Crystal	Space group	Case	Theory	Result	experiment
Co4 Si4 Ti1 Zr1	Pmmn, no. 59	(2+2) SL	r²SCAN	average nearest-neighbor distance around Ti (CN = 16) 2.922 Å	-
Al2 Cu4 Mn1 Zn1	P4/mmm, no. 123	-	r²SCAN	density of states N(E) averaged over approximately EF ± 0.4 eV 0.322 states/eV per atom; spin polarization near EF -21.03 %; largest atomic spin magnetic moment 3.592 Bohr magnetons	-
Ga1 Gd3 O1	Pm-3m, no. 221	-	r²SCAN	computed VBM–CBM gap 0.00 eV	-
Ag1 In3 Sb2 Se2	P-4m2, no. 115	-	r²SCAN	V/N 31.6 Å³ per atom	-
Al1 In1 Pt1	P4/nmm, no. 129	(1+1) SL	r²SCAN	θD from elastic constants 239.4 K	-
scheelite-type BaMoO4	I41/a	-	PBEsol	formation energy per atom -2.61 eV atom⁻¹	formation enthalpy -370 kcal/mol (298 K)
Ni1 Pd2 Pt1 Si2	P-4m2, no. 115	(1+1) SL	PBEsol	formation energy per atom -0.72 eV atom⁻¹	-
Fe2Ga	P-3m1	-	r²SCAN	formation energy per atom -0.12 eV atom⁻¹	-
Sb1 Se1 Te1	C2/m, no. 12	-	PBEsol	highest zone-center phonon frequency of the computed cell 207.6 1/cm	-
Mo1 Pt2	I4/mmm, no. 139	-	EAM (force field)	V/N 15.3 Å³ per atom	Mo1 Pt2 (Immm): volume 15.06 Å³/atom (diffraction)
Co2 Ir1 Nb1	Ama2, no. 40	-	r²SCAN	V/N 13.2 Å³ per atom	-
Pb1 Pd1 Se1	Pca21, no. 29	-	MS2	density of states N(E) averaged over approximately EF ± 0.4 eV 0.308 states/eV per atom	-